Simulation summary

| formula | space group | system | theory | remark | result | experiment |
|---|---|---|---|---|---|---|
| orthorhombic Ga3PSe3 | Pmn2_1 | (100) surface | r2SCAN+rVV10 | - | surface energy γ 0.6 J m⁻² | - |
| TiV2O4 | Fd-3m | - | r2SCAN+rVV10 | - | bulk elastic modulus 193 GPa | - |
| rhombohedral BiSb3Te6 | R3m | temperature: 600, bands: hse06, carriers: electrons, doping: 19 | AMSET without the carriers' screening of phonons (r2SCAN's bands fitted to HSE06's, with spin-orbit coupling) | - | n-type carrier mobility at 600 K computed with AMSET 110 cm²/(V s); electron mobility μe at 600 K along the second-highest-mobility axis (AMSET) 127 cm²/(V s); Fröhlich scattering fraction for electrons in the impurity-free crystal at 600 K 87 %; inverse electron lifetime due to polar phonons in the impurity-free crystal at 600 K 66.7 per ps; electron mobility at n = 10¹⁹ cm⁻³ and 600 K (AMSET) 105 cm²/(V s); electron conductivity σn at 600 K (10¹⁹ electrons/cm³, AMSET) 351 S/cm | - |
| monoclinic Na2ZnPtO4 | P2/m | - | DFT (r2SCAN) | - | r2SCAN phonon thermal conductivity in the a direction at 300 K from Boltzmann transport theory 6.52 W/mK; BTE-calculated b-direction phonon thermal conductivity κph at 300 K in r2SCAN 15.24 W/mK; c-axis lattice thermal conductivity at 300 K from the Boltzmann transport equation with r2SCAN 4.74 W/mK; cutoff MFP giving half of the total lattice thermal conductivity at 300 K by the BTE with the r2SCAN meta-GGA 21.5 nm; isotropic average of the lattice thermal conductivity tensor at 300 K without isotopic disorder (phonon Boltzmann equation, r2SCAN meta-GGA) 8.87 W/mK; r2SCAN BTE 4ph share of heat-carrying phonon scattering at T = 300 K 10.0 % | - |
| cubic ErCu6O8Cl | Fm-3m | - | r2SCAN+U | - | E_f -1.3 eV per atom | - |
| monoclinic Tl2HfTe3 | P2_1/m | - | DFT (r2SCAN) | - | volume per atom 34 Å³/atom | - |
| Ca2GeVO6 | P21/c | - | r2SCAN+U | - | maximum local magnetic moment 0.80 μ_B; magnetic polarization J 0.11 T; energy gain of the FM state over the most stable alternative spin configuration 3 meV per magnetic atom | - |
| trigonal BiInTeO6 | P-31c | - | r2SCAN with the gap of HSE06, with independent particles | - | thin-film extinction coefficient (k) at λ = 633 nm 0.00; real part of the film's complex refractive index at 633 nm 2.17 | - |
| orthorhombic Ti6CrCo5 | Cmmm | (132) surface | DFT (r2SCAN) | - | surface energy γ 2.3 J m⁻² | - |
| TiNi6Ga | P4/mmm | - | DFT (r2SCAN) | - | E_f -0.4 eV per atom | - |
| cubic Gd2RhIr | Fm-3m | - | DFT (r2SCAN) | - | total magnetic moment per atom 3.5 μ_B/atom | - |
| PbBi2S4 | Pnma | - | DFT (r2SCAN) | - | volume per atom 26 Å³/atom | volume = 24.86 Å³/atom (diffraction) |
| monoclinic lithium magnesium germanate (Li2MgGeO4) | Pc | - | AMSET without the carriers' screening of phonons (r2SCAN's bands fitted to HSE06's, with spin-orbit coupling) | - | relative contribution of polar optical phonons to hole scattering in the pure crystal at 900 K 80 %; ratio of the maximum p-type power factor along the best axis to the worst-axis power factor at the same carrier concentration (AMSET, 900 K) 2.4; (S²σ)_max for hole doping along the highest-PF axis (AMSET, T = 900 K) 1.6 μW/(cm K²); AMSET electrical conductivity at 900 K for a hole concentration of 10¹⁹ cm⁻³ 0.00 S/cm; μh (p = 10¹⁹ cm⁻³, 900 K, AMSET) 0.0 cm²/(V s) | - |
| orthorhombic HfTiN | Pmn2_1 | (111) surface | DFT (r2SCAN) | - | surface energy γ 2.2 J m⁻² | - |
| Cs3AlO3 | P21/c | - | r2SCAN0 | without LO-TO splitting | maximum zone-center phonon frequency (no LO-TO splitting) 773 cm⁻¹ | - |
| monoclinic sodium triniobate (NaNb3O8) | P2_1/c | - | hybrid DFT (HSE06) | - | calculated lowest direct bandgap 4.63 eV | - |
| hexagonal TiMoN2 | P-6m2 | - | hybrid DFT (HSE06) | - | calculated band gap 0.0 eV | - |
| Ca2FeAlPO3 | P4/nmm | - | r2SCAN+U, with PBEsol+U's ε∞ | - | static k value 22 | - |
| monoclinic Mg2Sn2AsP3 | C2 | - | DFT (r2SCAN) | - | E_f -0.4 eV per atom | - |
| wurtzite MgSe | P63mc | - | hybrid DFT (HSE06) | - | highest principal lattice thermal conductivity at 300 K from the Peierls–Boltzmann equation with the HSE06 hybrid functional 26.36 W/mK | - |
| trigonal dimolybdenum carbide (Mo2C) | P-31m | - | DFT (r2SCAN) | - | modulus of rigidity 155 GPa; modulus of elasticity 399 GPa | Mo2C (Pbcn): shear modulus = 139 GPa (ultrasonic pulse-echo); Mo2C (β, hexagonal, P63/mmc): Young's modulus = 540 GPa |
| rhombohedral MgZr4N5 | R-3m | - | DFT (r2SCAN) | - | total magnetic moment per atom 0.0 μ_B/atom | - |
| cubic Y4PtCd | F-43m | - | DFT (r2SCAN) | - | calculated band gap 0.0 eV | - |
| tetragonal NdCd12 | I4/mmm | (112) surface | DFT (r2SCAN) | - | surface energy γ 0.7 J m⁻² | - |
| tetragonal strontium copper tellurate (Sr2CuTeO6) | I4/m | start: r²SCAN | DFT (r2SCAN) | - | r2SCAN mean-field band gap underlying one-shot GW 1.12 eV | - |
| tetragonal Hg4BeSe5 | I-4 | - | BSE on r2SCAN | - | beryllium K-edge XANES linear dichroic signal 1.30 Mb; BSE core-exciton binding energy of the first Be K-edge peak -4.1 eV | - |
| orthorhombic La(CN2)F | Cmcm | - | r2SCAN+rVV10 | - | volume per atom 13 Å³/atom | - |
| NiMnO2F2 | P2/c | - | r2SCAN+U | - | maximum local magnetic moment 2.51 μ_B; magnetic polarization J 0.00 T; energy gain of the FM state over the most stable alternative spin configuration -18 meV per magnetic atom | - |
| trigonal Cd3Nb6O11 | P-3m1 | - | HSE06, on the structure from r2SCAN+rVV10, of the electrons alone, at long wavelengths | - | refractive index n (HSE06) 2.748; Δn (HSE06) 0.037 | - |
| CoB | Pnma | - | the RPA on the bulk modulus (on r2SCAN's orbitals) | - | bulk modulus in the random-phase approximation 314 GPa | - |
| TbScS3 | Pnma | - | r2SCAN+rVV10 | - | volume per atom 21 Å³/atom | - |
| monoclinic iron(III) selenate (Fe2(SeO4)3) | P2_1/c | - | r2SCAN+U | - | E_f -1.0 eV per atom | - |